{"compound": "Zr2Ta2O9", "space_group": "P2/m", "method": "r2SCAN meta-GGA", "volume per atom [Å^3/atom]": 14.1}
{"compound": "barite-type CaSO4", "space_group": "Pnma", "measured": "CaSO4 (Cmcm): volume 12.73 Å³/atom (diffraction)", "method": "r2SCAN+rVV10", "volume per atom [Å^3/atom]": 11.5}
{"compound": "VW2Se2S2", "space_group": "P-1", "method": "HSE06 hybrid DFT", "computed band-gap energy [eV]": 1.05}
{"compound": "Bi2CdSe4", "space_group": "R-3m", "method": "r2SCAN+D4", "volume per atom [Å^3/atom]": 27.4}
{"compound": "LiCaN", "space_group": "P213", "system": "no spin", "method": "r2SCAN meta-GGA", "volume per atom [Å^3/atom]": 13.8}
{"compound": "Nd3HgHf3SbO14", "space_group": "P3121", "method": "r2SCAN meta-GGA", "remark": "4f moments left out", "net magnetization [Bohr magnetons per atom]": 0.00}
{"compound": "hexagonal delafossite copper scandium oxide", "method": "r2SCAN meta-GGA", "orientationally averaged coefficient of linear thermal expansion α_L at 300 K from fully quasiharmonic r²SCAN calculations [ppm/K]": 3.9, "absolute ratio of negative- to positive-Grüneisen mode contributions to thermal expansion at 300 K, calculated with r²SCAN [%]": 32, "ratio of lattice thermal conductivity to coefficient of linear thermal expansion at 300 K (r2SCAN) [MW/m]": 6.07}
{"compound": "V9ON8", "space_group": "P-6m2", "system": "spin-orbit: if heavy", "method": "r2SCAN meta-GGA", "lowest principal value of ρ_e-ph at 300 K from r2SCAN with any correction for spin-orbit interaction [μΩ-cm]": 12.66, "resistivity anisotropy ρ_max/ρ_min (r2SCAN, with any spin-orbit correction)": 1.36, "phonon-limited resistivity at 77 K from the Ziman formula (r2SCAN, including any spin-orbit correction) [μΩ-cm]": 0.49, "temperature coefficient of the phonon-limited resistivity at 300 K [% per K]": 0.497, "electron transport relaxation time τ_tr at 300 K (Drude model, r2SCAN, incl. any SOC correction) [fs]": 77.8, "bare plasma frequency from the r2SCAN functional, after any correction for spin-orbit effects [eV]": 2.02}
{"compound": "PdPt2Be6", "space_group": "C222", "system": "spin-orbit: if heavy", "method": "the bands' velocities (r2SCAN, with PBEsol's spin-orbit correction)", "bare plasma frequency from the r2SCAN functional, after any correction for spin-orbit effects [eV]": 4.37}
{"compound": "V2Si2O7", "space_group": "P-31m", "method": "r2SCAN+U", "volumetric mass density [g/cm³]": 3.32, "energy above the lowest-energy combination of other phases [meV atom⁻¹]": 28}
{"compound": "ZnBe2O3", "space_group": "Cmc21", "method": "HSE06 hybrid DFT", "computed min. direct gap [eV]": 5.78, "volumetric mass density [g/cm³]": 4.44, "energy above the lowest-energy combination of other phases [meV atom⁻¹]": 27}
{"compound": "Ta3VB8", "space_group": "Fmmm", "method": "r2SCAN meta-GGA", "formation enthalpy [eV per atom]": -0.70}
{"compound": "Pb2Te7O16", "space_group": "C2", "method": "HSE06 hybrid DFT", "computed band-gap energy [eV]": 3.84}
{"compound": "NaIn3S5", "space_group": "Pbam", "system": "(010) facet", "method": "r2SCAN meta-GGA", "E_surf [J/m²]": 0.24}
{"compound": "ErCoB2", "space_group": "Pnma", "method": "r2SCAN meta-GGA", "formation enthalpy [eV per atom]": -0.56}
{"compound": "L12 titanium trialuminide", "space_group": "Pm-3m", "system": "(221) facet", "method": "DFT (PBEsol)", "work function φ [eV]": 4.26}